{"compound": "SnPtS4", "space_group": "P3m1", "method": "SevenNet-l3i5 (machine-learned potential)", "remark": "doubtful: it includes the strain energy of another functional's geometry", "heat of formation [eV atom⁻¹]": -0.3}
{"compound": "TiTaNbSi6", "space_group": "P2", "method": "DFT (r2SCAN)", "average of the 10 shortest interatomic distances from the Nb site [Å]": 2.693}
{"compound": "KScSn2O6", "space_group": "P4/mmm", "method": "DFT (PBEsol)", "remark": "without LO-TO splitting", "highest optical phonon frequency at Γ [cm^-1]": 819}
{"compound": "CaHfCd2Sn4", "space_group": "P4/mmm", "method": "DFT (PBEsol)", "calculated band gap [eV]": 0.0}
{"compound": "ordered GaP0.6As0.4", "space_group": "R3m", "method": "DFT (PBE)", "incompressibility [GPa]": 70}
{"compound": "PbSe", "space_group": "Pm-3m", "method": "vdW-DF-cx", "incompressibility [GPa]": 56, "experimental value": "PbSe (Fm-3m): bulk modulus 54.1 GPa"}
{"compound": "TiVI6", "space_group": "P-31m", "system": "-0.5% uniaxial strain along [0001]", "method": "LDA (VWN)", "density of states within about 0.2 eV of the Fermi energy [states/eV per atom]": 0.763, "spin polarization near the Fermi level [%]": 66.74, "maximum local spin moment [Bohr magnetons]": 2.034}
{"compound": "ordered Ta0.5Nb0.5WS4", "space_group": "P-6m2", "system": "on the lattice of TaNbW2Se8", "method": "rev-vdW-DF2", "remark": "doubtful", "density of states within about 0.4 eV of the Fermi energy [states/eV per atom]": 0.359}
{"compound": "W2O3S3", "space_group": "Cmm2", "system": "at 4 GPa", "method": "rev-vdW-DF2", "longest O bond length in the first coordination shell [Å]": 1.886, "relative volume variation [%]": -15.27}
{"compound": "PtAgCuCo", "space_group": "Pmmm", "method": "PET-OMat-S (machine-learned potential)", "frequency of the lowest Γ-point optical mode (negative values denote imaginary frequencies) [cm^-1]": 96.92}
{"compound": "Mo4Se5Te3", "space_group": "Pm", "method": "SevenNet-0+D3(BJ) (machine-learned potential)", "mean atomic volume [Å³/atom]": 22}
{"compound": "CuNbO3", "space_group": "R-3", "method": "DFT (r2SCAN)", "energy relative to the R-3c phase [meV atom⁻¹]": 25.79}
{"compound": "NiAs-type BeTe", "method": "DFT (PBEsol)", "incompressibility [GPa]": 75, "experimental value": "BeTe (F-43m): bulk modulus 66.8 GPa"}
{"compound": "SrPbZr2O6", "space_group": "Pmm2", "system": "+0.8% biaxial strain in the (010) plane", "method": "DFT (PBE)", "mean atomic volume [Å³/atom]": 15}
{"compound": "YSc2InN4", "space_group": "Cm", "system": "+1.5% uniaxial strain along [100]", "method": "DFT (PBE)", "calculated min. direct gap [eV]": 0.713}
{"compound": "Na6CdBr8", "space_group": "Fm-3m", "method": "r²SCAN+D3(BJ)", "VRH Poisson's ratio": 0.247, "longitudinal wave speed c_L in a polycrystal [km/s]": 3.219, "transverse wave speed c_T in a polycrystalline solid [km/s]": 1.866, "Debye temperature from elastic wave velocities [K]": 205.8}
{"compound": "BiRuFe2O6", "space_group": "R3", "method": "DFT (PBEsol)", "heat of formation [eV atom⁻¹]": -1.1}
{"compound": "Al3PAs2", "space_group": "P3m1", "system": "on the lattice of Ga3PAs2", "method": "hybrid DFT (HSE06)", "calculated band gap [eV]": 2.1}
{"compound": "wurtzite Si0.5Ge0.5", "space_group": "P63mc", "system": "-2.25% uniaxial strain along [1-100]", "method": "DFT (r2SCAN)", "remark": "without LO-TO splitting", "highest optical phonon frequency at Γ [cm^-1]": 424, "experimental value": "Si0.5Ge0.5 (diamond-type random alloy, Fd-3m): highest zone-centre phonon 490 cm⁻¹ (film, 300 K, Raman scattering)"}
{"compound": "Pt3NiGeSi3", "space_group": "Pm", "system": "at 16 GPa", "method": "DFT (PBE)", "density of states within about 0.2 eV of the Fermi energy [states/eV per atom]": 0.246}
{"compound": "MoO3", "space_group": "Cmcm", "method": "rev-vdW-DF2", "longest Mo bond length in the first coordination shell [Å]": 1.679}
{"compound": "CdCuO2", "space_group": "P-4m2", "method": "DFT (PBEsol)", "frequency of the lowest Γ-point optical mode (negative values denote imaginary frequencies) [cm^-1]": 137.1}
{"compound": "ordered Ge0.5Si0.5O2", "space_group": "Cmmm", "system": "+0.8% uniaxial strain along [100]", "method": "GW (G0W0 from PBE)", "calculated band gap [eV]": 5.5}
{"compound": "ZnBi", "space_group": "Pbca", "method": "DFT (PBEsol)", "mean atomic volume [Å³/atom]": 26, "experimental value": "ZnBi (P63mc): volume 33.44 Å³/atom (diffraction)"}
{"compound": "Fe6Co6PtNi", "space_group": "P4mm", "system": "+1% biaxial strain in the (100) plane, other dimensions held", "method": "PET-OMat-S (machine-learned potential)", "energy relative to the unstrained structure [meV atom⁻¹]": 2.699, "direction-averaged in-plane stress σ_ip (positive for tension) [GPa]": 3.619}
{"compound": "NbMo2ReS8", "space_group": "P-6m2", "method": "DFT (LDA)", "heat of formation [eV atom⁻¹]": -1.1}
{"compound": "Ba2HfO4", "space_group": "I4/mmm", "method": "vdW-DF", "mean atomic volume [Å³/atom]": 18}
{"compound": "CsCl-type MgPd", "method": "DFT (PBEsol)", "volumetric mass density [g/cc]": 6.994, "average nearest-neighbour interatomic distance [Å]": 2.722, "a [Å]": 3.143, "average of the 8 shortest interatomic distances from the Mg site [Å]": 2.722, "experimental value": "a = 3.16 Å (diffraction)"}
{"compound": "In", "space_group": "Im-3m", "method": "DFT (PBEsol)", "density of states within about 0.2 eV of the Fermi energy [states/eV per atom]": 0.466, "mean Fermi speed [10⁵ m/s]": 14.96, "elastic stiffness coefficient c11 [GPa]": 41.19, "elastic stiffness coefficient c12 [GPa]": 43.82, "elastic stiffness coefficient c44 [GPa]": 11.26}
{"compound": "LaB6", "space_group": "Pm-3m", "system": "at 6 GPa", "method": "DFT (r2SCAN)", "density of states within about 0.2 eV of the Fermi energy [states/eV per atom]": 0.118}
{"compound": "ordered Al0.25Ga0.75P", "space_group": "P-43m", "system": "+3% biaxial strain in the (001) plane", "method": "GFN1-xTB (tight binding)", "energy relative to the unstrained structure [meV atom⁻¹]": 12.22, "direction-averaged in-plane stress σ_ip (positive for tension) [GPa]": 2.853}
{"compound": "Co2GeS2Se", "space_group": "P21", "system": "+2.4% biaxial strain in the (010) plane", "method": "DFT (PBEsol)", "energy relative to the unstrained structure [meV atom⁻¹]": 17.22, "direction-averaged in-plane stress σ_ip (positive for tension) [GPa]": 7.967}